Calculated properties

Calculations on a Ga atom (bonded to 5 O; 3.93 Å from the defect) at an O vacancy (charge +2; the missing O was bonded to 4 In; nearest metals In at 2.4 Å, In at 2.6 Å, In at 2.6 Å, In at 2.7 Å and Ga at 3.8 Å) in amorphous In-Ga-Zn oxide (In:Ga:Zn = 3:2:1) with DFT (r2SCAN) (remark: not checked against measurements; a learned potential made the glass; without the cell's charged background, about 0.2 eV higher per unit of positive charge; with the core hole its sign may differ) yield a Ga 1s binding energy shift in the initial-state approximation, relative to the Ga mean in the pristine film of -0.11 eV and an initial-state Ga 1s core-level shift (CLS) from the same atom's binding energy in the pristine structure of -0.02 eV.

With ωB97M-V/C-PCM//B3LYP-D4, we obtain for Y–O bond cleavage in Y(OH)F(H2O)-OY(OH)2(H2O) (a cluster model of Y2O3) by F⁻ in aqueous solution (3 further explicit waters, etchant at 1 mol/L, a path on which the metal first binds the new group) (remark: this method missed its lab check; the metal has fewer neighbors than in many solids, so may react far more easily than its film; the metal may hold too few waters; ωB97M-V's barriers on metals are below measured ones; forms with a further bridge, which can be much lower, were left out) a Gibbs free energy of activation ΔG‡ at 25 °C for the greatest climb from the reactants or any previously reached minimum of 64.0 kJ mol⁻¹ and a log₁₀(k_TST/s⁻¹) per bond (25 °C, [etchant] = 1 M) of 1.6.

With harmonic transition-state theory on optB88-vdW//rev-vdW-DF2, we obtain for cyclo[CH2CH2CH2CH2CH2CH2]_ads → cyclo[CH2CH2CH2CH2CH2CH]_ads + H_ads at the ruthenium (10-15) surface (remark: the same calculation in rev-vdW-DF2 missed its lab check on barriers) a log10 k_fwd (s⁻¹) at 200 °C of 9.4, a log10 k_fwd (s⁻¹) at 300 °C of 9.9, a log10 k_fwd (s⁻¹) at 400 °C of 10.3, a log10 of the reverse rate constant in s⁻¹ at 300 °C, per site at unit coverages of 6.9 and a log10 of the probability of reaction per surface impingement from the gas at 300 °C of 0.0.

Calculations on As on C's site in 4H-SiC (P63mc) (on the 2b site with 4 Si neighbours at a mean 1.88 Å, with the pure elements as reservoirs) with r2SCAN with HSE06 band edges (remark: not converged with the cell's size; not checked against measurements) yield a formation energy for EF in the middle of the band gap of 3.17 eV and a favoured charge state with the Fermi energy at the middle of the band gap of 1 e.

With HSE06-D3//r2SCAN+rVV10, we obtain for SiH3(NMe2) adsorbed on amorphous Si3N4 with 4.3 NH2 and 4.3 NH per nm² (coverage 0.86 per nm², intact) (remark: not checked against measurements; one small patch, and a learned potential made the glass; the surface is metastable, as it has a lower form) an adsorption energy, defined as E(adsorbate/surface) − E(surface) − E(free adsorbate) of -0.73 eV.

With r2SCAN+rVV10, we obtain for the etch step (*O)3Si(CH3) + HF(g) + H2O(g) → (*O)2SiF(CH3) + *OH + H2O(g) (HF breaking the Si-O back bond, with H2O as the proton's relay) on a-SiO2 (4.1 Si-CH3/nm²) (at the Si that starts bonded to O at 1.62, O at 1.64, O at 1.67 and C at 1.85 Å, whose 1.62 Å bond breaks, 1.45 nm² cell) (remark: one patch of a glass that a learned potential made; one site of one small amorphous model) a vacuum-referenced highest occupied eigenvalue of the slab prior to the step of -7.25 eV, a pre-reaction lowest unoccupied energy level of the slab with respect to vacuum of -1.11 eV and a change in the slab's outward dipole per simulation cell on going from the unreacted surface to the saddle point of -0.03 e Å.

Calculations on Hf/1T-SnS2 monolayer with one upper-face S monovacancy (one Hf atom, no substrate) with r2SCAN+rVV10 (remark: not checked against measurements; may not be converged; a trap on the path costs more to leave; from below, a trap on the path costs more to leave; the highest hop lies on one face, not in the crossing) yield a permeation barrier through the sheet from the upper side, relative to the adsorption site where the atom lands of 0.68 eV and an Eb(bottom→top) through the sheet, referenced to the landing site of 1.58 eV.

Calculations on YAuSn (P6_3mc) with DFT (r2SCAN) yield an a of 4.669 angstrom and a c-axis length of 7.483 angstrom. In experiments on it, a = 4.636, c = 7.373 Å (diffraction).

With optB88-vdW//r2SCAN+rVV10, we obtain for the reaction MoCl5 → MoCl4* + Cl* at a full inhibitor layer of acetic acid (bound by AcOH → C2H3O2* + H*; 3.2 per nm²) on bare C54 TiSi2(001) surface (1.57 nm² cell) (remark: not checked against measurements; an unconfirmed saddle; the slab has a lower form) a TS energy relative to separated reactants of -1.55 eV, an activation barrier relative to the adsorbed state of 0.12 eV and a transition-state destabilization by the inhibitor (positive if raised), inhibited minus uninhibited surface at their respective best sites of 5.25 eV.

With HSE06-D3(BJ)//r2SCAN+rVV10, we obtain for the reaction Si-H* + AsH3 → Si-AsH2* + H2 on H-passivated Si(100)-2×1 with each dimer atom bonded to one H (1.18 nm² cell) (remark: not checked against measurements) a reaction energy from the separated reactants to the adsorbed products of -0.56 eV, a reaction energy between isolated reactants and isolated products of -0.52 eV and a desorption energy of the gaseous by-product of 0.04 eV.

Calculations on the reaction HF(g) → HF(surface, split or whole) on initially bare C-type (bixbyite) Y2O3(111) after HF adsorption to a surface coverage of 3.1 per square nanometer (1.94 nm² cell) with r2SCAN+rVV10 (remark: not checked against measurements) yield an avg. reaction energy, zero to current coverage of -2.68 eV and an incremental reaction energy, averaged from 1.5 per nm² up to this coverage of -2.38 eV.

Calculations on the aqueous GeH(GeH3)2-SiH3 + HF reaction (Ge–Si cleavage, SiGe cluster model) (3 further explicit waters, etchant at 1 mol/L, direct path with no adduct) with PBE0-D3(BJ)/SMD//B3LYP-D4 (remark: this method missed its lab check; ωB97M-V's barriers for Ge and SiGe are far above those from measured etch rates) yield a Gibbs free energy of activation ΔG‡ at 25 °C for the greatest climb from the reactants or any previously reached minimum of 196.9 kJ mol⁻¹ and a log₁₀(k_TST/s⁻¹) per bond (25 °C, [etchant] = 1 M) of -21.7.

Calculations on the gas-phase ion-pair formation e⁻ + (SiH3)2O → SiH3⁻ + SiH3O⁺ (rearranged) + e⁻ with PBE0-D3(BJ)//ωB97X-D3(BJ) (remark: not checked against measurements) yield a reaction threshold energy from thermochemistry at 0 K of 10.18 eV.

With hybrid DFT (HSE06), we obtain for an O vacancy holding one H (charge 0; as H on metal; the missing O was bonded to 3 Ga; nearest metals Ga at 1.9 Å, Ga at 1.9 Å, Ga at 2.0 Å, Ga at 3.6 Å and Zn at 3.7 Å) in amorphous Ga-Zn oxide (Ga:Zn = 5:1) (remark: not checked against measurements; a learned potential made the glass) an Eq − ½(E_(q−1) + E_(q+1)) (> 0: charge state q never stable) of 0.87 eV.

With r2SCAN-D4/SMD//B3LYP-D4 with no outer waters, we obtain for Zn(NO3)(H2O)5+ + NO3- = Zn(NO3)2(H2O)4 + H2O (aqueous) (ligand, in any protonation state: nitrate) (remark: the same calculation in ωB97M-V/SMD missed its lab check; the method's mean absolute error on like measurements is 8.8 log units) a log K for binding at 25 °C of 1.6.

Calculations on initially bare AlN(10-10), after adsorbing 13.0 Cl per nm² (0.93 nm² cell) with r2SCAN+rVV10 (remark: a rebuilt layer, which a real surface needn't reach) yield a Q_Bader (mean) of added Cl bound to 1 Al of -0.80 e and a mean Cl-Al bond length for added Cl bonded to 1 Al of 2.104 angstrom.